Simulation summary

orthorhombic InCa2SbN4 [Pmn21] / Boltzmann equation in the hybrid HSE06 / κC/(κP + κC) at room temperature (phonon BTE, HSE06): 1.03 % / ratio of largest to smallest principal lattice thermal conductivity at room temperature from the phonon Boltzmann equation at the HSE06 level: 1.85 / HSE06 Boltzmann-transport lattice thermal conductivity κl along the poorest-conducting direction at room temperature: 12.64 W/(m K) / mean relative phonon linewidth at room temperature (BTE, HSE06): 0.91 % / direction-averaged lattice thermal conductivity κ_lat at room temperature from the HSE06 phonon BTE: 18.54 W/(m K) / isotropically averaged κph for 20 nm grains at room temperature at the HSE06 level: 5.07 W/(m K)
orthorhombic Ti2CaO4 [Cmcm] / r2SCAN, for the best-conducting or the mean polarisation / energy of the first plasmon for the polarisation of highest conductivity or averaged over polarisations: 2.23 eV
Ba2Sb [Fm-3m] / r2SCAN+rVV10 / density ρ: 4.78 g/cc / atomization energy per atom: 3.49 eV per atom / electronic density of states at the Fermi level N(EF): 0.601 per eV per atom; vs observed: Ba2Sb (La2Sb type, I4/mmm): density = 5.23 g/cm³ (X-ray diffraction)
tetragonal Ga2GeS [I-42d] / r2SCAN+rVV10 / net magnetization: 0.00 μB per atom
H-phase AlTi2C / phonons alone in PBEsol, at 300 K / electron mean free path λ (300 K): 15.9 nm
orthorhombic NO2PtF6 [Cmmm], (1 0 0)-oriented surface / r2SCAN+rVV10 / E_surf: 0.26 J m⁻²
rhombohedral InGeSe [R-3m] / AMSET without the carriers' screening of phonons (r2SCAN's bands fitted to HSE06's, with spin-orbit coupling) / AMSET-calculated mobility at 600 K for an electron concentration of 10¹⁹ cm⁻³: 410 cm² V⁻¹ s⁻¹
CdBe4Te5 [I-4], temperature: 900, bands: hse06, carriers: electrons, doping: 19 / perturbation theory (r2SCAN) / ion-clamped dielectric constant passed to AMSET: 7.1
orthorhombic ZnRbBr3 [Cmc21] / r2SCAN+rVV10 / shear modulus of elasticity: 6 GPa / modulus of elasticity: 17 GPa
rhombohedral CdMg3S4 [R-3m] / HSEsol / atomic volume: 17.9 Å3/atom
CdAl4As4S [Cm] / r²SCAN / formation enthalpy: -0.67 eV per atom
rhombohedral PrBa2SbO6 [R-3] / HSE06 (remark: 4f levels left out) / calculated energy band gap: 5.71 eV
triclinic NaPTeO5 [P-1] / HSE06 / calculated energy band gap: 5.09 eV; vs observed: band gap = 3.83 eV (powder, 298 K, UV-vis-NIR diffuse reflectance)
tetragonal BeCu2GeS4 [I-4] / HSE06 / net magnetization: 0.00 μB per atom
Ca4RhIn [C2/c], (11-1) surface / r²SCAN / electron work function: 2.73 eV
monoclinic Ba2CdB2O6 [C2/m] / HSE06 / calculated minimum direct band gap: 4.98 eV
orthorhombic GaY3S6 [Cmc21] / strained cells' levels (r2SCAN, without spin-orbit coupling) / electron deformation potential: 2.1 eV
BiIn2Te3 [P-3m1] / r2SCAN+rVV10 / mean imaginary relative permittivity ε″ due to interband transitions in the 800–2500 nm range: 33.0 / average C_abs/V of a small sphere in water (λ = 700–1350 nm): 3.4 μm² per μm³ / average C_abs/V of a small sphere in water (λ = 400–700 nm): 11.0 μm² per μm³
orthorhombic Ag3Sc [Pmmn], (1 0 0)-oriented surface / r²SCAN / E_surf: 1.18 J m⁻²
rhombohedral BaNi3V2O10H2 [R-3m] / r2SCAN+U / largest site-resolved magnetic moment: 1.67 μB / μ_0M_s: 0.00 T / FM stabilisation energy against the most favourable competing order: -1 meV per magnetic atom
orthorhombic Cu3AsS4 [Pmn21] / r²SCAN / optical dielectric constant calculated with r2SCAN: 14.48
stannite ZnCu2SiTe4 [I-42m] / HSE06 / calculated minimum direct band gap: 1.16 eV; vs observed: band gap = 1.47 eV (stannite, 300 K, direct)
monoclinic V2HfO6 [C2/m] / harmonic phonons (r2SCAN+U, with PBEsol+U's Born charges) / lowest ω_opt(Γ) (r2SCAN+U, < 0 if imaginary): 97 cm⁻¹ / r²SCAN+U mean phonon frequency ⟨ω⟩: 393 cm⁻¹ / zero-point energy (r2SCAN+U): 73.1 meV/atom / maximum phonon frequency ω_max calculated with r²SCAN+U: 1043 cm⁻¹ / average force constant of oxygen (r²SCAN+U): 236 N/m / O-projected average phonon frequency ω_avg (r²SCAN+U): 440 cm⁻¹
La2CuSb4 [P-4m2] / r2SCAN+rVV10 / width of the energy window where the principal components of Re ε differ in sign: 0.36 eV / C*ab: 1 / L*: 69.4 / CIELAB a*: 1 / b* color value (+ yellow, − blue): 1 / plasma energy (minimum over polarisation directions): 1.36 eV
tetragonal SnGaAu [P4/nmm] / G₀W₀@r2SCAN / inelastic lifetime τ of 2 eV electrons in the G0W0 approximation: 12.9 fs / inelastic mean free path (IMFP) of 2 eV electrons from G₀W₀: 13.7 nm / inelastic mean free path (IMFP) of 5 eV electrons from G₀W₀: 2.78 nm / inelastic lifetime τ of 2 eV holes in the G0W0 approximation: 11.2 fs / hole IMFP at 2 eV (G0W0): 8.8 nm
monoclinic TaGa11La6O28 [C2], (1 0 0)-oriented surface / r²SCAN / E_surf: 1.43 J m⁻²
monoclinic TaAlCa2O6 [P21/c] / r2SCANh, of the electrons alone, at long wavelengths / refractive index anisotropy (Δn): 0.013 / index of refraction: 1.960
trigonal Bi2Te [P-3m1] / LDA / net magnetization: 0.00 μB per atom
RbCuZrTe3 [P21/m] / HSE06 / calculated energy band gap: 0.58 eV
orthorhombic Cu3Ca2Si5 [Ibam] / r²SCAN / density ρ: 4.23 g/cc / energy relative to competing phases: 52 meV/atom / atomization energy per atom: 4.27 eV per atom / electronic density of states at the Fermi level N(EF): 0.23 per eV per atom
tetragonal Ga2BiS4 [P4/nnc] / HSE06+D3 / calculated minimum direct band gap: 3.38 eV / density ρ: 4.93 g/cc / energy relative to competing phases: -14 meV/atom
rhombohedral MoV3O6 [R3] / HSE06 / calculated energy band gap: 1.75 eV